DFT results

Task: estimate the TM result for an arsenic atom occupying a gold lattice site in B11 AuTi (substituted fraction x = 1/16).
Answer: near-Fermi-level density of states (DOS, window half-width ≈ 0.4 eV) 0.589 states/eV per atom

Q: What does DFT (PBEsol) give for the (010) CuNi3SbSn2 surface in Cm, #8 (4.0 Å thick layer)?
A: The surface energy per unit area is 1.3 J/m^2.

Q: What does SCAN give for the (001) O4TiZr surface in P2_1, #4 (10.2 Å thick layer)?
A: The computed direct band gap is 2.979 eV.
In experiments on bulk O4TiZr (alloy, Pbcn), the band gap is 3.65 eV (diffuse reflectance at room temperature).

Task: estimate the DD-r2SCANH result for a neutral Ni vacancy in NiHgF6 in R-3 (32-atom cell) (remark: doubtful).
Answer: computed largest gap near EF 0.773 eV

Task: estimate the RS-DDH result for RbK3Au2Sb2 in Pm.
Answer: computed largest gap near EF 1.704 eV and computed highest occupied to lowest unoccupied eigenvalue gap 1.704 eV

Q: What does r2SCAN+SOC give for GaPd2RhSc4 in R-3m, #166?
A: The near-Fermi-level density of states (DOS, window half-width ≈ 0.4 eV) is 0.552 states/eV per atom.

Q: What does r2SCAN meta-GGA give for a titanium atom occupying a gallium lattice site (site 3 of 3) in AlAs3Ga3N in Pmm2, #25 (substituted fraction x = 1/12)?
A: The substitution energy is -1.7 eV.

Q: What does WC give for a neutral vacant zinc site in RbSb2TlZn2 in P-3m1, #164 (24-atom supercell) (remark: doubtful: the moment doesn't fit the electron count, so bands are partly filled on this k-mesh)?
A: The net spin magnetic moment per cell is 1.034 μ_B and the largest local magnetic moment (spin contribution) is 0.205 μ_B.

Task: estimate the HSEsol result for BaBiFeLaO6 in Cm, #8.
Answer: largest local magnetic moment (spin contribution) 4.029 μ_B

Task: estimate the HSE06 hybrid DFT result for a germanium atom occupying a boron lattice site (site 1 of 4) in Al3AsB4N6 in R3m, #160 (25% Ge doping).
Answer: near-Fermi-level density of states (DOS, window half-width ≈ 0.4 eV) 0.125 states/eV per atom

Q: What does DFT (PBEsol) give for a bromine atom occupying an oxygen lattice site (5-fold site) in Ba4Ir2O9 in P-3m1, #164 (substituted fraction x = 1/18)?
A: The near-Fermi-level density of states (DOS, window half-width ≈ 0.4 eV) is 0.480 states/eV per atom, the spin polarization near the Fermi level is -15.15 %, the net spin magnetic moment per cell is 6.39 μ_B and the largest local magnetic moment (spin contribution) is 0.802 μ_B.

Q: What does DFT (PBEsol) give for a tantalum atom occupying a hafnium lattice site in CuHfInNi in P-3m1, #164 (substituted fraction x = 1/8)?
A: The near-Fermi-level density of states (DOS, window half-width ≈ 0.4 eV) is 0.518 states/eV per atom.

Task: estimate the HISS result for Pb2Ru in P4_2/mnm, #136.
Answer: computed E_gap 0.0 eV

Task: estimate the HSE06+D3 result for a two-dimensional structure of InSbSe3 in P3m1, #156 (1-layer).
Answer: average nearest-neighbor distance 2.750 Å, geometric thickness (center to center of the outermost atoms) 6.515 Å and length of lattice vector a 3.989 Å

Q: What does r2SCAN meta-GGA give for the (11-20) HgS2SeZn2 surface in R3m, #160 (7.9 Å thick layer)?
A: The EA is 4.1 eV.

Task: estimate the r2SCAN meta-GGA result for a neutral vacant zinc site (site 2 of 8) in CdMgTe10Zn8 in P1, #1 (40-atom supercell) (remark: doubtful: the moment doesn't fit the electron count, so bands are partly filled on this k-mesh).
Answer: net spin magnetic moment per cell 1.344 μ_B and largest local magnetic moment (spin contribution) 0.159 μ_B

Task: estimate the DFT (PBEsol) result for a neutral vacant gold site in Au4Ba3Pd4 in I-42m, #121 (33-atom supercell, referenced to the pure elements).
Answer: ΔEf 1.2 eV

Q: What does HSE06 hybrid DFT give for AgS2Sb in Pnma, #62?
A: The computed direct band gap is 1.969 eV and the orientationally averaged effective hole mass (harmonic average) is 1.437 m_0.
Experimentally, AgS2Sb (miargyrite, monoclinic, Cc) has a band gap of 1.72 eV (powder, diffuse reflectance spectroscopy).

Q: What does r2SCAN meta-GGA give for a gold atom occupying an iridium lattice site (site 3 of 5) in Co9Ir5 in P3m1, #156 (20% Au doping)?
A: The near-Fermi-level density of states (DOS, window half-width ≈ 0.4 eV) is 0.840 states/eV per atom, the spin polarization near the Fermi level is -44.96 %, the net spin magnetic moment per cell is 19.67 μ_B and the largest local magnetic moment (spin contribution) is 2.108 μ_B.

Task: estimate the BEEF-vdW result for a sheet of Bi2Sb2S3Se3.
Answer: computed largest gap near EF 1.109 eV and computed highest occupied to lowest unoccupied eigenvalue gap 1.109 eV

Q: What does HSE06@PBE give for the (10-10) TeZn surface in P6_3mc, #186 (7.4 Å thick layer)?
A: The computed direct band gap is 2.254 eV.
Experiment gives bulk TeZn (sphalerite, F-43m) a band gap of 2.25 eV (at Γ).

Q: What does SCAN give for the (10-10) IrNaS2 surface in P-3m1, #164 (6.3 Å thick layer)?
A: The computed direct band gap is 0.500 eV.

Q: What does DFT (PBEsol) give for ScTi2Co3 in P4/mmm?
A: The net magnetic moment μ is 0.2 μ_B/atom.

Q: What does HSE06 hybrid DFT give for Ti4Pt4AlInSb2 in I-4?
A: The onset energy of strong light absorption (abs. coeff. 10/μm) is 2.042 eV, the reflectance at 589 nm is 48.77 %, the real part of the complex refractive index at 589 nm is 5.550, the Im(ñ) at 589 nm is 0.657, the real part of the complex refractive index at 193 nm is 2.103 and the Im(ñ) at 193 nm is 2.606.